Computed values

## CsRbGe2Cl6 (P4/mmm, No. 123)
HSE06@PBE results
calculated smallest direct gap: 1.198 eV

## Ge2SbAsTe5 (P3m1, No. 156), (0001) plane strained biaxially by +0.5%
PBE0@PBE results
remark: doubtful: the step to a band edge, which was taken from another method's bands, may not hold here
calculated smallest direct gap: 0.995 eV

## antiperovskite lithium oxide chloride, (111) plane strained biaxially by +2.25%
LDA results
calculated smallest direct gap: 4.571 eV

## AlIn4GaTe6, sheet
HSE06@PBE results
calculated smallest direct gap: 2.077 eV

## GeSi5 (I-4m2, No. 119), under an applied pressure of 4 GPa
WC results
calculated smallest direct gap: 0.442 eV

## SrC2N2S2 (C2/c, No. 15), -2.4% strain along the [010] axis, no transverse cell relaxation
GGA-PBEsol results
calculated smallest direct gap: 3.677 eV

## zinc-blende gallium mononitride (F-43m, No. 216)
HSE06@PBE results
calculated smallest direct gap: 3.022 eV
observed: band gap = 3.23 eV (zincblende, 298 K)

## SrCd3F8 (Pm-3m)
LDA (VWN) results
calculated smallest direct gap: 3.336 eV

## cubic HfO2 (Fm-3m)
GW (G0W0@PBE) results
calculated smallest direct gap: 5.209 eV
observed: HfO2 (monoclinic, P21/c): smallest direct gap = 5.61 eV (powder, 300 K, diffuse reflectance)

## Cd2HgZnS4 (P3m1, No. 156), (0001) plane strained biaxially by +1.6%
GW (G0W0@PBE) results
calculated smallest direct gap: 1.205 eV

## 8H-ZnS (P63mc)
BLYP+D3 results
calculated smallest direct gap: 2.304 eV
observed: band gap = 3.83 eV (8H)

## ScBiAl2O6 (P-3m1, No. 164)
GGA-PBE results
calculated smallest direct gap: 2.539 eV

## NaCuCl2 (R-3m, No. 166), keeping the NaCuBr2 lattice
LDA results
calculated smallest direct gap: 1.015 eV

## chalcopyrite magnesium silicon diphosphide
GW (G0W0@PBE) results
calculated smallest direct gap: 2.038 eV
observed: band gap = 2.34 eV (chalcopyrite, UV-vis-NIR transmittance)

## SnGeS4 (P-3m1), +3.38% shear strain between [11-20] and [0001]
GW (G0W0@PBE) results
calculated smallest direct gap: 1.698 eV

## Mo2S2SeTe (P3m1), +1.5% biaxial strain in the (0001) plane
GW (G0W0@LDA) results
remark: doubtful
calculated smallest direct gap: 1.488 eV

## InBN2 (P-4m2), +1.5% uniaxial strain along [110]
revPBE results
calculated smallest direct gap: 0.664 eV

## Zr4S5Se3 (Cm, No. 8)
GGA-PBE results
remark: doubtful: the gap is so narrow that the bands may be crossed or inverted
calculated smallest direct gap: 0.073 eV

## ScGa4AlN6 (P3m1, No. 156)
GGA-PBE results
calculated smallest direct gap: 2.201 eV

## InGa3P2As2 (Pmm2, No. 25), +1% biaxial strain in (001), no Poisson relaxation
PBE0@PBE results
calculated smallest direct gap: 1.966 eV

## Al5InSb6 (P31m, No. 157), +2% biaxial strain in (0001), no Poisson relaxation
HSE06@PBE results
calculated smallest direct gap: 1.242 eV

## Ga3AlN4 (P3m1), +1% uniaxial strain along [0001]
HSE06@PBE results
calculated smallest direct gap: 3.287 eV
observed: Ga3AlN4 (alloy, P63mc): band gap = 3.95 eV (film, 106 nm, 300 K, spectroscopic ellipsometry)

## CdGeI4 (Pm, No. 6), -1.5% strain applied along the [010] axis
HSE06@PBE results
calculated smallest direct gap: 2.941 eV

## InAlN2 (P3m1, No. 156)
vdW-DF results
calculated smallest direct gap: 0.164 eV
observed: Al0.5In0.5N (alloy, wurtzite, P63mc): optical gap = 2.56 eV (film, sputtered on sapphire, degenerate n-type 10^20-10^21 cm-3, Burstein-Moss shifted)